Formula & Space group & Case & Theory & Remark & Result & measured \\
\hline
ZrSnSSe3 & - & sheet, +3.6% uniaxial strain along a shortest lattice vector & rSCAN & doubtful & work function φ 6.3 eV & - \\
Si₂C₃ & R3m & - & Tersoff (force field) & doubtful: it relaxed to a cell whose proportions differ from the given one's by over 8% & volume per atom 10 Å³ per atom & - \\
ZnO & - & ε = +1% along [0001], all other strain components zero & GW (G0W0@LDA) & - & theoretical energy gap 2.1 eV & unstrained ZnO (P63mc): band gap = 3.2 eV (300 K) \\
VHf & Pm-3m & - & DFT-PBEsol & not the ground state & compression modulus 105 GPa & - \\
β-quartz GeO₂ & - & - & DFT-PBE & - & ΔE_f -1.3 eV/atom & GeO2 (β, trigonal, P3121): formation enthalpy = -555 kJ/mol \\
Hf₂ZrTiSi₄ & Pm & (100) plane strained biaxially by +0.75% & PET-OMAD-S (machine-learned potential) & - & volume per atom 17 Å³ per atom & - \\
MnP-type PdSn & - & - & SevenNet-l3i5 (machine-learned potential) & - & volume per atom 20 Å³ per atom & volume = 18.74 Å³/atom (diffraction) \\
LiCaAlF₆ (LiCAF) & - & - & DFT-PBE & - & cell parameter a 5.083 angstrom; cell length c 9.748 angstrom; density 2.862 g/cm3; mean nearest-neighbor separation 1.909 angstrom & a = 5.02, c = 9.67 Å (colquiriite), density = 2.99 g/cm³ (trigonal, 300 K) \\
Ge₄Si & R-3m & - & AM05 & - & volume per atom 22 Å³ per atom & - \\
KI₃ & I4/mmm & - & PBE+D3(BJ) & - & cell parameter a 4.663 angstrom; cell length c 14.56 angstrom; density 4.405 g/cm3; mean nearest-neighbor separation 3.297 angstrom & - \\
LiCuGa₂Se₄ & I-4 & - & SevenNet-l3i5 (machine-learned potential) & without LO-TO splitting & highest optical phonon frequency at Γ 333 1/cm & - \\
Cd4Se2STe & Pmm2 & -1.5% uniaxial strain along [100] & PET-OMAD-S (machine-learned potential) & - & volume per atom 28 Å³ per atom & - \\
Ga₂AlAs₃ & Imm2 & +1.6% biaxial strain parallel to (001), zero out-of-plane strain & DFT-PBEsol & - & lowest zone-center optical phonon frequency (negative if imaginary) 76.52 1/cm & - \\
GaAlPAs & Pmm2 & - & DFT-PBEsol & - & longest P bond length in the first coordination shell 2.380 angstrom & - \\
Hf₂ZrV₂S₁₀ & R3m & - & DFT-PBE & - & magnetization M 0.2 μ_B/atom & - \\
Li₄Au₂AgAl & R-3m & - & DFT-PBE & - & DOS within ~0.2 eV of E_F 0.316 states/eV per atom & - \\
SnHgS₂ & Pm & - & r²SCANh & - & theoretical energy gap 0.0 eV & - \\
TlGaAlP₃ & Imm2 & - & DFT-PBEsol & - & density 4.888 g/cm3; mean nearest-neighbor separation 2.406 angstrom; cell parameter a 3.966 angstrom; b-axis lattice constant 3.977 angstrom; cell length c 16.98 angstrom; mean Tl-site bond distance (CN = 4) 2.562 angstrom & - \\
nickeline (NiAs) & P6₃/mmc & initialized in the P63/mmc phase & DFT-PBEsol & - & density 8.003 g/cm3; mean nearest-neighbor separation 2.418 angstrom; cell parameter a 3.600 angstrom; cell length c 4.940 angstrom; shortest interatomic distance involving Ni 2.418 angstrom & density = 7.784 g/cm³ (nickeline), a = 3.618, c = 5.034 Å (niccolite, 298 K, X-ray diffraction) \\
SnPbGeSi₃N₈ & Pm & (001) plane strained biaxially by +2% & DFT-PBE & doubtful & harmonic average of the effective mass of holes over crystal directions 1.990 mₑ & - \\
Si₃GeO₈ & Cm & - & DFT-PBE & - & theoretical smallest valence-to-conduction band gap at the same k-point 4.996 eV & - \\
matlockite-type BaFBr & P4/nmm & - & DFT-r2SCAN & - & conduction-band effective mass 0.50 mₑ & - \\
PtNi₂Fe₃ & P3m1 & - & DFT-PBEsol & - & DOS within ~0.2 eV of E_F 0.831 states/eV per atom; spin polarisation near the Fermi level -58.23 %; maximum spin magnetic moment on a single atom 2.786 μ_B & - \\
CsRbCl₂ & P-3m1 & (0001) plane strained biaxially by +2% & DFT-PBEsol & - & theoretical energy gap 4.8 eV & - \\